Calculated properties

Calculations on B2 IrLu (No. 221) with HSEsol yield a magnetic moment of 0.00 Bohr magnetons per atom. Experimentally, EuMg2Sb2 (P-3m1) has a saturation moment per atom of 1.4 μB (trigonal CaAl2Si2-type, single crystal, in a saturating field, 1.8 K, isothermal magnetization up to 5.5 T). Calculations on EuMg₂Sb₂ (europium magnesium antimonide) (No. 164) with revPBE+D3 yield a magnetic moment of 1.40 Bohr magnetons per atom.